Task: estimate the PBEsol result for Mn2ZrTiO6 (R3, No. 146).
Answer: calculated energy band gap 1.60 eV

When NbC (Fm-3m) is measured, the shear modulus is 198 GPa (room-temperature experiment of Brown et al. 1966), the Young's modulus is 580 GPa, the C11 is 620 GPa (rock salt, single crystal), the C12 is 200 GPa (rock salt, single crystal), the C44 is 150 GPa (rock salt, single crystal) and the Poisson's ratio is 0.22 (experiment of Brown et al. 1966).
Q: What does MACE-MPA-0 (machine-learned potential) give for rock-salt niobium(IV) carbide?
A: The VRH shear modulus G is 176.4 GPa, the E_VRH is 450.1 GPa, the c11 is 663.5 GPa, the c12 is 170.2 GPa, the c44 is 140.6 GPa and the Poisson's ratio (Voigt–Reuss–Hill average) is 0.276.

In experiments on CdS (F-43m), the highest zone-centre phonon is 246 cm⁻¹ (film, 4.1 nm, 100 K, in situ resonant Raman).
Task: estimate the PBE result for hexagonal cadmium(II) sulfide (remark: without LO-TO splitting).
Answer: highest optical phonon frequency at Γ 281 1/cm

Task: estimate the PBEsol result for TiRuIrAl (P4mm, No. 99) (+1% strain applied along the [110] axis).
Answer: E_strained − E_unstrained 1.235 meV/atom and uniaxial normal stress (compression negative) 3.137 GPa

Q: What does SevenNet-l3i5 (machine-learned potential) give for Li2TaNbO6 (R-3, No. 148) (+1.5% strain applied along the [1-100] axis)?
A: The E_strained − E_unstrained is 1.482 meV/atom and the uniaxial normal stress (compression negative) is 2.864 GPa.

Q: What does SevenNet-0 (machine-learned potential) give for Ti2MnOs (Fm-3m, No. 225)?
A: The lowest zone-center optical phonon frequency (negative if imaginary) is 102.6 1/cm.

When unstrained MgF2 (P42/mnm) is measured, the volume is 10.87 Å³/atom (diffraction).
Task: estimate the PBE+D3(BJ) result for rutile magnesium difluoride (under biaxial strain of +0.5% in the (001) plane).
Answer: V/N 11.2 Å^3/atom

Q: What does WC give for PdCuSn2 (Pnnm, No. 58)?
A: The lowest zone-center optical phonon frequency (negative if imaginary) is 45.07 1/cm.

Q: What does PBEsol give for cubic caesium germanium chloride?
A: The V/N is 28.2 Å^3/atom.

Task: estimate the HSE06@PBE result for Cd2InGaO5 (P6_3/mmc, No. 194).
Answer: calculated lowest direct band-gap energy E_dir 1.617 eV

Task: estimate the LDA result for NbMoRu6 (P-6m2).
Answer: density of states within about 0.2 eV of the Fermi energy 1.235 states/eV per atom

Q: What does PBE give for Zr2TiO6 (P-3m1, No. 164)?
A: The a-axis length is 3.579 Å, the length of lattice vector c is 8.605 Å, the crystallographic density Dx is 5.676 g/cm^3, the mean nearest-neighbour distance is 2.129 Å, the minimum first-shell distance around Zr is 2.172 Å and the longest Zr–neighbour distance in the first coordination sphere is 2.275 Å.

Q: What does LDA give for YLuAl2O6 (I-42m, No. 121)?
A: The V/N is 9.6 Å^3/atom.

Task: estimate the PBE result for Na2ReMoO6 (R-3) (+1.2% shear strain between [1-100] and [0001]).
Answer: mean nearest-neighbour distance 2.081 Å, minimum first-shell distance around Re 1.929 Å and longest Re–neighbour distance in the first coordination sphere 1.941 Å

Task: estimate the PBEsol result for TaNbCN (Pmm2, No. 25).
Answer: V/N 11.0 Å^3/atom

Q: What does PBEsol give for Hf3VO8 (C2/m, No. 12) (+2% strain applied along the [010] axis) (remark: doubtful)?
A: The density of states within about 0.4 eV of the Fermi energy is 0.266 states/eV per atom and the spin polarization ratio near the Fermi energy is 98.75 %.

Task: estimate the PBEsol result for YInN2 (P3m1, No. 156).
Answer: c33 103.8 GPa, c44 43.36 GPa, Poisson's ratio (Voigt–Reuss–Hill average) 0.360, longitudinal acoustic velocity (polycrystalline average) 5.246 km/s, aggregate shear-wave velocity VS 2.452 km/s and Debye temperature from elastic constants 321.0 K

Task: estimate the PBEsol result for MgHg2PAs (P3m1, No. 156).
Answer: bulk modulus B0 61 GPa

Task: estimate the r2SCAN result for AgAuO (P4/mmm) (at 2.5 GPa).
Answer: V/N 15.7 Å^3/atom

Task: estimate the GFN1-xTB (tight binding) result for trisilicon tetranitride (P6_3/m, No. 176) (optimized under 15 GPa with P63 as input).
Answer: enthalpy relative to the P63/m phase 0.000 meV/atom

Task: estimate the PBEsol result for antiperovskite Sc3InN (Pm-3m) (remark: doubtful).
Answer: electronic DOS g(EF) 0.460 states/eV per atom

Q: What does SevenNet-0 (machine-learned potential) give for Ge2STe (Cm, No. 8) (under biaxial strain of +2% in the (001) plane)?
A: The E_strained − E_unstrained is 2.881 meV/atom and the ⟨σ∥⟩ (tension positive) is 0.809 GPa.

Task: estimate the SevenNet-0 (machine-learned potential) result for Ge2SSe (R-3m).
Answer: bulk modulus B0 57 GPa

Measurements on Mg (P63/mmc) find a volume of 23.79 Å³/atom (diffraction).
Q: What does EAM (force field) give for hcp Mg (P63/mmc)?
A: The V/N is 23.1 Å^3/atom.